At the PBE level, CuGe₄P₃ (Amm2, orthorhombic) shows an enthalpy of formation of -0.1 eV atom⁻¹.
At the r2SCAN level, Al₂BeC₂ (Pnma, orthorhombic) shows a shear modulus G of 143 GPa and a Young's modulus of 337 GPa.
At the r2SCAN level, As₂Au₃Li (Cm, monoclinic) (NM calculation) shows an enthalpy of formation of -0.1 eV atom⁻¹.
At the r2SCAN+rVV10 level, NaZrO(PO4) (C2/c) shows a total magnetic moment per atom of 0.0 μB/atom.
At the r2SCANh level, CaYH5 (P4/mmm) shows a calculated min. direct gap of 2.12 eV and a ρ of 3.11 g/cm³.
According to HSE06, As₄Si₃Te₃ (R3m, rhombohedral) has a calculated min. direct gap of 1.36 eV.
According to r2SCAN, CrNa₂O₆Os (Fm-3m, cubic) has an enthalpy of formation of -1.7 eV atom⁻¹.
According to r2SCAN+U+rVV10, ordered K₀.₆Na₀.₄MnO₂ (P2₁/m, monoclinic) has an enthalpy of formation of -2.0 eV atom⁻¹.
As measured, Cr2NiO4 (Fddd) has an ordered moment of 1.83 μB (for Ni, 2 K, neutron powder diffraction). As measured, Cr2NiO4 (spinel) has a saturation moment per atom of 0.0471 μB (4.2 K, at 10 kOe). According to r2SCAN+U, Cr₂NiO₄ (P2/m, monoclinic) has a largest site-resolved magnetic moment of 2.48 Bohr magnetons, a saturation magnetization of 0.33 T and an energy of the lowest non-ferromagnetic order relative to the ferromagnetic state of -26 meV per magnetic atom.
According to r2SCAN, Ba₂H₆V (Fm-3m, cubic) has a largest site-resolved magnetic moment of 1.70 Bohr magnetons, a saturation magnetization of 0.00 T and an energy of the lowest non-ferromagnetic order relative to the ferromagnetic state of -12 meV per magnetic atom.
At the r2SCAN+U level, CrAsO4 (I41md) shows an energy gain of noncollinear order over the lowest collinear state of 0.0 meV per magnetic atom, an energy lowering due to spin noncollinearity with the structure frozen of 0.0 meV per magnetic atom, an E(lowest coplanar or collinear) − E(noncoplanar) of 0.0 meV per magnetic atom, an energy gain ΔE of the lowest spin order identified, collinear or noncollinear, vs. the candidate's own order of 1.0 meV per magnetic atom, a resultant moment per magnetic site with spin orientations relaxed of 0.00 Bohr magnetons and a magnetisation with non-collinear order allowed of 0.00 T.
At the r2SCAN+U level, AsLiMnO₄ (Cmcm, orthorhombic) shows a calculated band gap E_g of 2.7 eV.